DFT results

| compound | symmetry | measured | method | volume [Å^3/atom] |
|---|---|---|---|---|
| Si4O7S2 | P1 | - | r2SCAN meta-GGA | 16 |
| BaTaN2 | P4/nmm | - | r²SCAN+rVV10 | 17 |
| PbCu5Pt2O12 | Pn-3 | - | r2SCAN meta-GGA | 10 |
| YFe2 | P-3m1 | - | r²SCAN+rVV10 | 18 |
| Mg2Sb3I | C2/c | - | r²SCAN+rVV10 | 33 |
| BaMnO2 | P3_121 | - | r²SCANh | 17 |
| Lu7ScHf6N14 | P1 | - | r2SCAN meta-GGA | 12 |
| platinum | P6_3/mmc | Pt (Fm-3m): volume 15.09 Å³/atom (diffraction) | r2SCAN meta-GGA | 15 |
| BBO | R-3 | BaB2O4 (R3c): volume 13.73 Å³/atom (293 K, diffraction) | r²SCAN+rVV10 | 14 |
| NaBi4S7 | R-3m | - | r²SCAN+rVV10 | 25 |
| K2Ca7 | Cmcm | - | r²SCAN+rVV10 | 50 |
| bromellite (beryllium oxide) | - | volume 6.90 Å³/atom (diffraction) | r2SCAN meta-GGA | 7 |
| ZrInAl2 | P4/mmm | - | r2SCAN meta-GGA | 19 |
| KVO3 | P4mm | KVO3 (Pbcm): volume 15.87 Å³/atom (diffraction) | r²SCAN+rVV10 | 13 |
| Ba3ScPt2Zn2O3 | P4/nmm | - | r2SCAN meta-GGA | 20 |
| CHS3 | P21 | - | r²SCAN+rVV10 | 19 |
| Ca2PBr | R-3m | - | r²SCAN+rVV10 | 27 |
| LiZn4P11 | F-43m | - | r2SCAN meta-GGA | 18 |
| Zn17Zr18N36 | P3m1 | - | r2SCAN meta-GGA | 12 |
| Cs2Te2 | Cmmm | - | r²SCAN+rVV10 | 44 |
| tin monoxide | Cmcm | SnO (P4/nmm): volume 17.46 Å³/atom (diffraction) | HSE06+D3 | 20 |
| LaInN2 | Pnma | - | r2SCAN meta-GGA | 15 |
| Ca2Ru2Al2B | P4/mmm | - | r2SCAN meta-GGA | 20 |
| BaSe3S4 | P-1 | - | r²SCAN+rVV10 | 27 |